LDA run on NbTaCSi in Pmm2 finished: density of states within about 0.2 eV of the Fermi level = 0.571 states/eV per atom, mean Fermi velocity = 2.907 10⁵ m/s
PBE run on PtK2Br4 in P4/mmm, no. 123, +0.8% (001) biaxial strain (remark: without LO-TO splitting) finished: highest zone-center phonon = 219 cm-1 [observed: unstrained PtK2Br4 (P4/mmm): highest zone-centre phonon = 232 cm⁻¹ (vibrational spectroscopy)]
PBE run on Bi2TaNbO8 in Pm finished: volume = 14.8 Å³/atom
PBE run on GeO, 2D sheet finished: electron affinity = 2.83 eV
SevenNet-l3i5 (machine-learned potential) run on NiFeMg6O8 in Fm-3m, no. 225 (remark: not the ground state; without LO-TO splitting) finished: highest zone-center phonon = 501 cm-1
PBE0 run on LiBiV4O12 in P-1, at 5 GPa finished: calculated band gap = 3.17 eV
MACE-MPA-0+D3(BJ) (machine-learned potential) run on cotunnite-type BaCl2 finished: volume = 29.5 Å³/atom [observed: volume = 29.24 Å³/atom (diffraction)]
PBE run on SnGeTe2 in Cm, +2.25% biaxial strain in the (001) plane finished: volume = 31.9 Å³/atom
PBE+D3(BJ) run on Sc3B5N8 in P3m1, no. 156 finished: formation energy = -0.45 eV/atom
HSE06@PBE run on γ-Sn3N4 finished: calculated band gap = 1.55 eV [observed: band gap = 1.55 eV (γ, spinel)]
PBE run on Al2Hf5C3 in R-3m, no. 166, at p = 8 GPa finished: density of states within about 0.2 eV of the Fermi level = 0.274 states/eV per atom
PBE run on TaTiO4 in P-4m2, no. 115 finished: density of states within about 0.2 eV of the Fermi level = 0.701 states/eV per atom, spin polarisation near the Fermi level = 84.94 %, largest spin moment on one atom = 0.699 μB
PBEsol run on Ti5ZrN6 in C2/m, no. 12, +2.4% axial strain in the [010] direction finished: lattice constant a = 13.13 Å, lattice constant b = 3.091 Å, lattice constant c = 5.993 Å, density = 5.813 g/cm³, mean distance to the nearest neighbour = 2.084 Å, shortest distance from Zr to its first shell of neighbours = 2.186 Å
GW (G0W0@PBE) run on zinc blende GaN finished: calculated band gap = 2.94 eV [observed: band gap = 3.28 eV (zinc blende, direct)]
vdW-DF-cx run on SiO2 in P41212, no. 92, at p = 6 GPa (remark: doubtful: it includes the strain energy of another functional's geometry) finished: enthalpy relative to the I4/mmm structure = -328.1 meV/atom
PW91 run on Ba2SbTaO6 in P4/mmm, no. 123 finished: density of states within about 0.2 eV of the Fermi level = 0.111 states/eV per atom